Ba4NiO5 [I4/m] (no spin) was studied in r2SCAN, where its enthalpy of formation equals -2.1 eV atom⁻¹.

K5In2SbTe4S4 [P-42m] was studied in r²SCAN+rVV10, where its enthalpy of formation equals -0.9 eV atom⁻¹.

LaRhO3 [Cmcm] was studied in HSE06, where its calculated energy band gap equals 2.5 eV. When LaRhO3 (Pnma) is measured, the band gap is 1.35 eV.

Bi4Ge5O14(BO3)F [P1] was studied in r²SCANh, where its calculated energy band gap equals 4.7 eV.

Within r²SCANh, Ba4TiN4 [P-1] is found to have a calculated energy band gap of 1.9 eV.

SnGe5 [P-1] was studied in r²SCAN+rVV10, where its average volume per atom equals 24 A^3/atom.

MnCo2Al4(0001) surface [R-3m] was studied in RPBE, where its E_ad of H using RPBE equals -0.45 eV.

Within r²SCAN+rVV10, Na2SnS3(10-1) surface [C2/m] is found to have a surface energy of 0.4 J/m^2.

Mn4CoGe3 [P-31m] was studied in r2SCAN, where its enthalpy of formation equals -0.2 eV atom⁻¹.

PbSeO4 [C2/c] was studied in G0W0 with the Bethe-Salpeter equation (from r²SCAN), where its lowest zero-momentum exciton energy E_X (G0W0/BSE) equals 5.01 eV and its calculated electron–hole binding energy counted in the optical gap E_opt equals 0.41 eV.

Within optB86b-vdW, GaCl3 [C2/m] is found to have an average volume per atom of 29 A^3/atom. In the lab, it shows a volume of 29.31 Å³/atom (diffraction).

Ta36C17 [P-3m1] (no spin) was studied in r2SCAN, where its enthalpy of formation equals -0.6 eV atom⁻¹.

Zr9Au4C6 [I4/mmm] was studied in r2SCAN (remark: the magnetic order is undecided), where its magnetic moment equals 0.0 μB/atom.

Within HSE06, Na12Nb4O15(O2) [Cm] is found to have an enthalpy of formation of -2.2 eV atom⁻¹.

MgIn10SnTe12Se6 [P1] was studied in r²SCAN+rVV10, where its enthalpy of formation equals -0.5 eV atom⁻¹.

Within r²SCAN+rVV10, nitronium nitrate (N2O5) [P63/mmc] is found to have a ρ of 2.27 g/cm3, an energy relative to competing phases of 32 meV atom⁻¹ and an atomization energy per atom of 3.58 eV atom⁻¹. Experiment gives it a density of 2 g/cm³ (hexagonal, 291 K).

CdZnSi2As4 [I-4] was studied in HSE06, where its calculated energy band gap equals 1.7 eV.

Er8AuAl7O24 [P-1] was studied in r²SCAN0, where its enthalpy of formation equals -3.5 eV atom⁻¹.

MnSc4AlNb6O24 [P-1] was studied in r2SCAN, where its compression modulus equals 185 GPa.

Pt3Sn(211) surface [I4/mmm] was studied in r2SCAN, where its surface energy equals 1.3 J/m^2.

Within PBE0, Sr23HgZr4O32 [Amm2] is found to have an ε_s of 14.

Within r²SCAN+rVV10, GdHg7Zn8PSe8S7 [Cm] is found to have an average volume per atom of 24 A^3/atom.

Within r²SCAN+rVV10, Zn2SnSiN4 [Pc] is found to have an average volume per atom of 12 A^3/atom.

The (10-11) surface of NiCo3Ge6Te6 [R-3] was studied in r2SCAN, where its surface energy equals 0.6 J/m^2.